Computed values

Formula; Symmetry; Case; Method; Remark; Result; expt.
alpha-titanium; -; -; DFT-LDA; -; "density of states N(E) averaged over approximately EF ± 0.2 eV 1.136 states/eV per atom; mean magnitude of the group velocity on the Fermi surface 2.634 10⁵ m/s"; -
monoclinic TaWSi₄; #12; (100) facet, 8.0 Å thick film; GGA-PBE; -; "average nearest-neighbor distance ⟨dNN⟩ 2.580 angstrom; geometric slab thickness excluding atomic radii 6.446 angstrom; shortest interatomic distance 2.556 angstrom"; -
tetragonal Sn₃CuO₄; #99; Cu-site Ga, sublattice concentration 1/4; rVV10; -; "a-axis lattice constant 3.894 angstrom; c-axis lattice parameter 9.364 angstrom; mean dopant-site bond length (CN = 4) 1.953 angstrom; relative change in volume per atom 3.069 %"; -
Sn; P6/mmm; -; rev-vdW-DF2; -; density of states N(E) averaged over approximately EF ± 0.4 eV 0.504 states/eV per atom; -
rhombohedral InGaS₃; #161; -; r2SCAN+D3(BJ)-ATM; -; theoretical direct gap Eg,dir 0.991 eV; InGaS3 (P61): band gap 2.73 eV (imaging spectroscopic ellipsometry)
Ga3AlAs2Bi2; P3m1; neutral Ga vacancy (site 2 of 3), 32-atom cell, from the pure elements; DFT-LDA; doubtful: it includes the strain energy of another functional's geometry; defect formation energy 1.66 eV; -
SnPbSSe; -; neutral Sn on the Pb site in a sheet, supercell of 36 atoms; GGA-PBE; doubtful; CBM depth below vacuum 3.26 eV; -
tetragonal LaMnAs; #129; -; r2SCAN+rVV10; doubtful: it includes the strain energy of another functional's geometry; ΔEf -0.74 eV atom⁻¹; -